We ran SevenNet-0 (machine-learned potential) on CoCuAl2 (P4/mmm) (at 5 GPa) and found that its cell volume per atom is 12 Å³/atom.
When Zr3SiO8 (Amm2) is calculated with DFT-PBEsol, the electron effective mass m* is 1.21 mₑ.
We ran rev-vdW-DF2 on Ga3InN3Sb (P3m1) (biaxially strained by -1.5% in the (0001) plane, cell otherwise fixed) and found that its electronic density of states near the Fermi level (within about 0.2 eV) is 0.127 states/eV per atom, its strain energy per atom is 7.139 meV per atom and its half-trace of the in-plane stress tensor (compression negative) is -4.818 GPa.
When Sn3Cu2AuNi6 (Immm) is calculated with DFT-PBEsol, the lattice parameter a is 4.021 angstrom, the lattice parameter b is 6.576 angstrom, the c-axis length is 12.08 angstrom, the theoretical density is 10.73 g cm⁻³, the mean NN distance is 2.546 angstrom and the minimum first-shell distance around Cu is 2.553 angstrom.
When Al8CuPtIr2 (C222) (uniaxially strained by +2.4% along [001]) is calculated with DFT-PBEsol, the lattice parameter a is 5.207 angstrom, the lattice parameter b is 8.363 angstrom, the c-axis length is 8.644 angstrom, the theoretical density is 7.579 g cm⁻³, the mean NN distance is 2.587 angstrom and the minimum first-shell distance around Pt is 2.580 angstrom.
We ran DFT-r2SCAN on hcp Ru (P6_3/mmc) and found that its electronic density of states near the Fermi level (within about 0.2 eV) is 0.731 states/eV per atom and its mean carrier speed at the Fermi energy is 7.287 10⁵ m/s.
When L12 NiFe3 (biaxially strained by -3.6% in the (111) plane, cell otherwise fixed) is calculated with PET-OMat-S (machine-learned potential), the strain energy per atom is 47.53 meV per atom and the half-trace of the in-plane stress tensor (compression negative) is -26.66 GPa.
We ran AM05 on TaYO4 (P-4m2) and found that its cell volume per atom is 11 Å³/atom. Experimentally, TaYO4 (P2/c) has a volume of 12.22 Å³/atom (diffraction).
When VMoSe4 (P-6m2) (-2.25% equibiaxial strain in (0001)) is calculated with rSCAN, the total magnetic moment per atom is 0.2 μ_B/atom.
When ilmenite-type MnSnO3 (R-3) (+0.75% uniaxial strain along [1-100]) is calculated with PET-OMat-S (machine-learned potential), the cell volume per atom is 13 Å³/atom. In experiments on unstrained MnSnO3 (R-3), the volume is 12.02 Å³/atom (diffraction).
When FeRb4SbCl12 (P4/mmm) is calculated with DFT (LDA), the electronic density of states near the Fermi level (within about 0.4 eV) is 0.274 states/eV per atom, the electron spin polarization in an energy window around EF is 16.58 % and the maximum spin magnetic moment on a single atom is 3.858 μB.
When ZrHfY4Si2O14 (Cm) is calculated with DFT-PBE, the cell volume per atom is 15 Å³/atom.
When ScSbSeTe2 (R3m) (-2% biaxial strain in the (0001) plane) is calculated with PBE+D3(BJ), the lattice parameter a is 3.975 angstrom, the c-axis length is 29.65 angstrom, the theoretical density is 6.150 g cm⁻³, the mean NN distance is 2.843 angstrom, the minimum first-shell distance around Se is 2.765 angstrom and the first-shell Se bond distance (max.) is 3.108 angstrom.
When Sn7Ge3Si2 (P3m1) (uniaxially strained by -1.6% along [1-100]) is calculated with DFT-PBE, the cell volume per atom is 30 Å³/atom.
We ran DFT-PBE on InSc5N6 (Cmmm) (biaxially strained by +1.5% in the (100) plane, cell otherwise fixed) and found that its mean NN distance is 2.256 angstrom, its minimum first-shell distance around In is 2.276 angstrom and its first-shell In bond distance (max.) is 2.397 angstrom.
When Sn2Zr3Ca3C2 (P-4m2) (+1% equibiaxial strain in (100)) is calculated with SevenNet-0 (machine-learned potential), the strain energy per atom is 1.765 meV per atom and the half-trace of the in-plane stress tensor (compression negative) is 1.306 GPa.
We ran SevenNet-0 (machine-learned potential) on Ga5InAs3Sb3 (Cm) (under +6.75% shear between [100] and [010]) and found that its strain energy per atom is 6.617 meV per atom and its σ_shear is 1.133 GPa.
We ran MACE-MPA-0 (machine-learned potential) on Ba4Zr3SnO12 (Im-3m) (remark: without LO-TO splitting) and found that its highest phonon wavenumber at q = 0 (without LO–TO splitting) is 717 cm⁻¹.
We ran rev-vdW-DF2 on Mn4SeTe3 (P4mm) (-1% equibiaxial strain in (001)) and found that its cell volume per atom is 25 Å³/atom.
When InScO3 (R3c) is calculated with HSEsol, the calculated Eg (direct) is 4.324 eV.
When BeLi2SiO4 (C222_1) is calculated with DFT-PBEsol, the harmonic mean of the directional hole effective masses is 2.132 mₑ.
We ran DFT-PBE on MnS2 (Pnnm) (+4.5% equibiaxial strain in (001)) and found that its maximum spin magnetic moment on a single atom is 1.629 μB, its strain energy per atom is 43.91 meV per atom and its half-trace of the in-plane stress tensor (compression negative) is 9.560 GPa. Experimentally, unstrained MnS2 (pyrite, Pa-3) has an ordered moment of 5 μB (for Mn).
We ran DFT-PBEsol on ReMn5Pt2 (Amm2) (-2.4% uniaxial strain along [001]) and found that its lattice parameter a is 4.093 angstrom, its lattice parameter b is 5.316 angstrom, its c-axis length is 8.782 angstrom, its theoretical density is 14.79 g cm⁻³, its mean NN distance is 2.415 angstrom and its minimum first-shell distance around Pt is 2.498 angstrom.
When SnZrSe4 (Imma) is calculated with DFT-PBE, the formation energy from the elements is -0.8 eV atom⁻¹.
When Ga3PAsSb (P3m1) is calculated with PET-MAD-S 1.6 (machine-learned potential), the B0 is 62 GPa.
We ran DFT-r2SCAN on AuCoMg (Amm2) (P = 5 GPa) and found that its cell volume per atom is 15 Å³/atom.
We ran DFT-PBE on TaNbSe8 (P422) (-2.25% biaxial strain in the (001) plane, other dimensions held) and found that its mean NN distance is 2.560 angstrom, its minimum first-shell distance around Ta is 2.676 angstrom and its first-shell Ta bond distance (max.) is 2.676 angstrom.
When GaNi2As (Pmc2_1) (-2% equibiaxial strain in (001)) is calculated with DFT-PBEsol, the cell volume per atom is 13 Å³/atom.
We ran PBEsol+D3(BJ) on CdLi2SiS4 (I-4) and found that its calculated Eg (direct) is 3.418 eV. In the lab, CdLi2SiS4 (orthorhombic, Pmn21) shows a band gap of 3.76 eV.
We ran PBE+U on WEuHo2B7 (Cmcm) and found that its formation energy from the elements is -0.4 eV atom⁻¹.
We ran MACE-MPA-0 (machine-learned potential) on Fe2IrPd3Ni2 (Pmmm) and found that its formation energy from the elements is 0.0 eV atom⁻¹.
We ran r²SCAN+rVV10 on CuGeO2 (P4/nmm) and found that its electronic density of states near the Fermi level (within about 0.2 eV) is 0.257 states/eV per atom.